Simulation summary

With r2SCAN+rVV10, we obtain for triclinic PdSiBr7 (P-1) (nonmagnetic calculation) a formation enthalpy of -0.60 eV/atom.

With r²SCAN, we obtain for rhombohedral TlOBr (R-3m) a clamped-ion permittivity ε_∞ computed with the r2SCAN functional of 6.27.

With r²SCAN, we obtain for NbRh (P4/mmm) a density of 10.40 g/cc, an E_hull (compound itself excluded from the hull) of -3 meV/atom, a cohesive energy per atom of 6.39 eV/atom and an electronic DOS g(E_F) of 0.79 per eV per atom.

With PBEsol, we obtain for orthorhombic Ce2RhPt4Si3 (Ibam) a log10 of the Kondo temperature T_K in K of 2.8, a Ce 4f⁰ weight in the Kondo model of 15 % and a mean 4f hybridization function Δ(E) between E_F − 3 eV and E_F of 105 meV.

Calculations on tetragonal MoIr (P4/mmm) with r²SCAN yield a modulus of rigidity of 194 GPa and a Young's modulus of 488 GPa.

With HSE06, we obtain for rhombohedral Na2Pt3S4 (R-3m) a computed E_g (direct) of 2.42 eV, a density of 5.94 g/cc and an E_hull (compound itself excluded from the hull) of 120 meV/atom.

Calculations on NaGaH4 (I41/a) with r²SCAN yield a density of 2.29 g/cc and a cohesive energy per atom of 2.37 eV/atom.

With r²SCAN, we obtain for Ca2MnCo3Si4 (C222) a density of 4.62 g/cc, an E_hull (compound itself excluded from the hull) of 42 meV/atom, a cohesive energy per atom of 4.52 eV/atom and an electronic DOS g(E_F) of 0.39 per eV per atom.

With r2SCAN+rVV10, we obtain for RbCuHfS3 (Cmcm) a density of 5.35 g/cc, an E_hull (compound itself excluded from the hull) of -111 meV/atom and a cohesive energy per atom of 4.97 eV/atom.

With r2SCAN+U, we obtain for orthorhombic Co2AsO6 (Pnnm) a density of 5.81 g/cc, an E_hull (compound itself excluded from the hull) of 85 meV/atom and an electronic DOS g(E_F) of 0.24 per eV per atom.

With r²SCAN, we obtain for tetragonal NaTlSn2 (I4/mmm) a formation enthalpy of -0.07 eV/atom.

Calculations on orthorhombic TlCu2O2 (Imma) with r²SCAN yield an atomic volume of 15.0 Å³ per atom. Experiment gives it a volume of 14.99 Å³/atom (diffraction).

Calculations on tetragonal LaCo2B2C (I4/mmm) with r²SCAN yield a magnetization M of 0.00 Bohr magnetons per atom.

With r²SCAN, we obtain for tetragonal Cs5Zr2Br2F11 (I4/mmm) a formation enthalpy of -3.36 eV/atom.

Calculations on monoclinic MnO (P21/c) with r²SCAN yield a magnetization M of 0.00 Bohr magnetons per atom.

With r2SCAN+U, we obtain for α-CoSO4 a maximum local magnetic moment of 2.62 Bohr magnetons, a magnetization of 0.00 T and an energy of the lowest non-ferromagnetic order relative to the ferromagnetic state of -7.1 meV per magnetic atom. Measurements on it find an ordered moment of 3.3 μB (CrVO4 type, for Co).

With HSE06, we obtain for trigonal Li2SnCl6 (P-31c) a computed E_g (direct) of 4.19 eV.

With PBEsol+DMFT at 600 K, we obtain for monoclinic Fe2OF4·4H2O (C2/m) (double counting: following, kelvin: 600) a percentage of magnetic-ion-derived states at the poorer edge of the DMFT gap E_g, reported as 0 if E_g is zero or set by a wide band of 34 %.

With r2SCAN+U fit to orders, Monte Carlo, we obtain for orthorhombic MgTiMo2O6 (Imm2) (transition: Néel) a T_N (fit to magnetic configurations) of 77 K.

With HSE06, we obtain for orthorhombic TlPdSb2O8 (Immm) a computed bandgap of 1.90 eV.

Calculations on hexagonal Ta2Re2Co3 (P6/mmm) with r²SCAN yield a formation enthalpy of -0.09 eV/atom.

Calculations on rhombohedral TlCuO3 (R3c) with r²SCAN yield a magnetization M of 0.00 Bohr magnetons per atom.

With HSE06, we obtain for NaSmS2 (P-3m1) (remark: 4f levels left out) a computed bandgap of 2.98 eV.

Calculations on Ni3Se2S (Cm) with r²SCAN yield a density of 6.61 g/cc, an E_hull (compound itself excluded from the hull) of 26 meV/atom, a cohesive energy per atom of 4.03 eV/atom and an electronic DOS g(E_F) of 0.36 per eV per atom.